Calculated properties

With r²SCAN, we obtain for Cu3AsSe4 [I-42m] a volume of 21.4 Å³ per atom.
Calculations on B<sub>2</sub>NAs [#115] (under biaxial strain of -1% in the (110) plane) with PBEsol yield an energy relative to the unstrained cell of 2.778 meV/atom and a mean in-plane stress, positive in tension of -4.664 GPa.
Calculations on a sheet of NaGaI4 with r²SCAN yield an electron affinity of 4.97 eV.
Calculations on HfPtSe<sub>2</sub>Te<sub>2</sub> [#10] (at p = 4 GPa) with r2SCAN+D3(BJ) yield a density of states within about 0.2 eV of the Fermi level of 0.231 states/eV per atom.
Calculations on Li<sub>2</sub>Mg [#227] with PBEsol yield a volume of 19.7 Å³ per atom.
Calculations on HfTiN [#65] (+2.4% uniaxial deformation along [010]) with MACE-MPA-0 (machine-learned potential) yield an energy relative to the unstrained cell of 6.282 meV/atom and a uniaxial stress, positive in tension of 5.918 GPa.
With PBEsol, we obtain for W3GeSi5 [Cm] (+3.6% biaxial strain in the (001) plane) a density of states within about 0.2 eV of the Fermi level of 0.190 states/eV per atom, an energy relative to the unstrained cell of 51.82 meV/atom and a mean in-plane stress, positive in tension of 15.65 GPa.
With HSE06@PBE, we obtain for rhombohedral KNbO3 [R3m] (+0.8% biaxial strain in the (0001) plane) a theoretical smallest direct gap of 5.289 eV.
Calculations on BaCaSn<sub>2</sub>O<sub>6</sub> [#6] with MACE-MPA-0 (machine-learned potential) yield a lowest optical phonon at the zone centre (negative if imaginary) of -74.61 cm⁻¹.
With PBEsol, we obtain for ScInAl<sub>2</sub>O<sub>6</sub> [#146] a lattice constant a of 5.127 Å, a lattice constant c of 13.58 Å, a density of 4.989 g/cm³ and a mean distance to the nearest neighbour of 1.963 Å.
Calculations on WCo<sub>7</sub> [#123] with vdW-DF-C09 (remark: doubtful: it includes the strain energy of another functional's geometry) yield a formation energy of 0.00 eV per atom.
Calculations on Zr<sub>2</sub>CoNiSi<sub>4</sub> [#6] (under biaxial strain of +0.75% in the (001) plane) with CHGNet 0.3.0 (machine-learned potential) yield a volume of 15.0 Å³ per atom.
Calculations on In<sub>3</sub>PAs<sub>2</sub> [#156] (-1% uniaxial deformation along [0001]) with PBE yield a lowest optical phonon at the zone centre (negative if imaginary) of 36.43 cm⁻¹.
Calculations on GaAlWO<sub>6</sub> [#113] with revPBE yield an electron effective mass of 0.75 electron masses.
Calculations on Ge3Si7 [Imm2] with GFN1-xTB (tight binding) (remark: doubtful: the gap is so narrow that the bands may be inverted) yield a hole mass (harmonic mean over directions) of 0.222 m_e.
With PBE, we obtain for CoAl<sub>5</sub> [#123] a resistivity times mean free path, ρλ (along c) of 11.65 10⁻¹⁶ Ω m².
Calculations on Zn<sub>4</sub>SeTe<sub>3</sub> [#121] with PBE yield an electron effective mass of 0.09 electron masses.
Calculations on Zn<sub>2</sub>SSe [#156] (under biaxial strain of +1% in the (0001) plane) with PW91 yield an electron effective mass of 0.13 electron masses.
Calculations on YScInN3 [P3m1] with PET-MAD-S 1.6 (machine-learned potential) yield a shear modulus (Hill average) of 106.0 GPa, a Young's modulus (Hill average) of 264.3 GPa, an elastic constant C11 of 339.5 GPa, an elastic constant C12 of 98.81 GPa, an elastic constant C13 of 83.32 GPa and an elastic constant C33 of 352.4 GPa.
With MACE-MPA-0 (machine-learned potential), we obtain for GaAl [#166] an elastic Debye temperature of 245.2 K.
With WC, we obtain for Cs<sub>2</sub>YAuCl<sub>6</sub> [#225] a theoretical smallest direct gap of 2.678 eV.
With PBEsol, we obtain for LaYO<sub>3</sub> [#156] (remark: without LO-TO splitting) a highest zone-center phonon of 492 cm⁻¹.
With PBEsol, we obtain for Ga3AlAs4 [Pmm2] (+2% biaxial strain in the (100) plane, other dimensions held) a mean distance to the nearest neighbour of 2.478 Å, a shortest distance from Ga to its first shell of neighbours of 2.478 Å and a longest distance from Ga to its first shell of neighbours of 2.497 Å.
With PET-OMat-S (machine-learned potential), we obtain for Cs<sub>4</sub>CrPtF<sub>12</sub> [#166] a volume of 21.7 Å³ per atom.
Calculations on Ga<sub>2</sub>AlP<sub>2</sub>As [#156] with WC yield a hole mass (harmonic mean over directions) of 0.221 m_e.
With PBEsol, we obtain for beta-Sn<sub>3</sub>N<sub>4</sub> a volume of 16.6 Å³ per atom.
With PBEsol, we obtain for In<sub>2</sub>Al<sub>3</sub>P<sub>2</sub>As<sub>3</sub> [#160] (under biaxial strain of -0.5% in the (11-20) plane) a lattice constant c of 49.62 Å, a density of 4.184 g/cm³, a mean distance to the nearest neighbour of 2.432 Å, a shortest distance from Al to its first shell of neighbours of 2.350 Å, a longest distance from Al to its first shell of neighbours of 2.477 Å and a strain normal to the (11-20) plane of 0.348 %.
With r²SCAN, we obtain for laffittite (AgHgAsS<sub>3</sub>) a theoretical smallest direct gap of 1.574 eV. Experiment gives it an optical gap of 1.9 eV (at an unstated temperature).
With PBEsol, we obtain for ScCu<sub>3</sub>In<sub>2</sub>O<sub>6</sub> [#12] (under biaxial strain of -0.8% in the (001) plane) (remark: doubtful) a hole mass (harmonic mean over directions) of 2.797 m_e.
With PBEsol, we obtain for InBN<sub>2</sub> [#115] a hole mass (harmonic mean over directions) of 0.296 m_e, a shear modulus (Hill average) of 114.2 GPa, a Young's modulus (Hill average) of 292.1 GPa, an elastic constant C11 of 399.7 GPa and an elastic constant C12 of 73.37 GPa.
Calculations on a two-dimensional structure of Sb<sub>2</sub>SeTe<sub>2</sub> (+0.75% in-plane biaxial strain) with PBEsol yield a lowest optical phonon at the zone centre (negative if imaginary) of 50.11 cm⁻¹.
With HSE06@PBE, we obtain for Cd<sub>3</sub>STe<sub>2</sub> [#156] a theoretical band gap of 0.87 eV.